{"compound": "CoAlCu2", "space_group": "P4mm", "method": "MACE-MPA-0 (machine-learned potential)", "E_f [eV/atom]": -0.15}
{"compound": "cubic AuSn2", "space_group": "Fm-3m", "method": "MACE-MPA-0 (machine-learned potential)", "incompressibility [GPa]": 68}
{"compound": "rhombohedral Co4GaGe3", "space_group": "R3", "system": "-1% biaxial strain in the (11-20) plane", "method": "PBEsol", "unit cell dimension c [Å]": 7.931, "calculated density [g/cm^3]": 9.143, "average nearest-neighbor distance ⟨dNN⟩ [Å]": 2.353, "minimum first-shell distance around Ga [Å]": 2.391, "d_max from Ga to its first coordination shell [Å]": 2.837, "perpendicular strain ε⊥ along the (11-20) normal [%]": 0.894}
{"compound": "cubic erbium monosulfide", "space_group": "F-43m", "experiment": "ErS (Fm-3m): volume = 20.15 Å³/atom (diffraction)", "method": "PET-OMat-S (machine-learned potential)", "average volume per atom [Å³ per atom]": 27.8}
{"compound": "Ba2CaWSe6", "space_group": "I4/m", "method": "PET-MAD-S 1.6 (machine-learned potential)", "shear modulus (VRH average) [GPa]": 12.69, "E_Hill [GPa]": 35.13, "elastic constant C11 [GPa]": 69.89, "elastic constant C12 [GPa]": 38.56, "elastic constant C13 [GPa]": 37.68, "elastic constant C33 [GPa]": 91.42}
{"compound": "tetragonal MnFePd6", "space_group": "P4/mmm", "method": "PBE", "average volume per atom [Å³ per atom]": 14.9}
{"compound": "monoclinic VRu2NbO8", "space_group": "Pm", "method": "PBEsol", "average distance from the Ru site to its 6 nearest neighbors [Å]": 1.977}
{"compound": "cubic Na2CuLaCl6", "space_group": "Fm-3m", "system": "at 2 GPa", "method": "PBEsol", "a [Å]": 10.14, "calculated density [g/cm^3]": 2.937, "average nearest-neighbor distance ⟨dNN⟩ [Å]": 2.658, "average distance from the Na site to its 12 nearest neighbors [Å]": 3.588}
{"compound": "tetragonal HfSi5N8", "space_group": "I-4", "method": "PBEsol", "remark": "doubtful: the cell is unstable against strain in DFT", "elastic constant C11 [GPa]": 136.6, "elastic constant C12 [GPa]": 401.6, "elastic constant C13 [GPa]": 184.2, "elastic constant C33 [GPa]": 256.1, "elastic constant C44 [GPa]": 117.2}
{"compound": "orthorhombic sodium germanate", "space_group": "Cmc21", "system": "+0.75% biaxial strain in the (001) plane", "method": "SevenNet-l3i5 (machine-learned potential)", "strain energy [meV per atom]": 0.563, "half-trace of the in-plane stress tensor (compression negative) [GPa]": 0.821}
{"compound": "ReWS4", "space_group": "P-6m2", "method": "PBE", "DOS within ~0.2 eV of EF [states/eV per atom]": 0.594}
{"compound": "orthorhombic PtPdSi2", "space_group": "Pmn21", "system": "+1.2% uniaxial strain along [100]", "method": "PBEsol", "average volume per atom [Å³ per atom]": 14.7}
{"compound": "monoclinic AgLi7O4", "space_group": "P2/m", "method": "WC", "E_f [eV/atom]": -1.43}
{"compound": "MnS2", "space_group": "Fd-3m", "system": "spins alternating (001) planes", "experiment": "MnS2 (pyrite, Pa-3): ordered moment = 5 μB (for Mn)", "method": "PBE", "DOS within ~0.4 eV of EF [states/eV per atom]": 0.332, "highest spin moment of any atom [Bohr magnetons]": 2.564}
{"compound": "rhombohedral TiAlO3", "space_group": "R3c", "system": "+3% uniaxial strain along [1-100]", "method": "SevenNet-l3i5 (machine-learned potential)", "average volume per atom [Å³ per atom]": 9.8}
{"compound": "monoclinic Mo3Ru3P2", "space_group": "Pm", "method": "r2SCAN", "remark": "doubtful: it includes the strain energy of another functional's geometry", "E_f [eV/atom]": -0.12}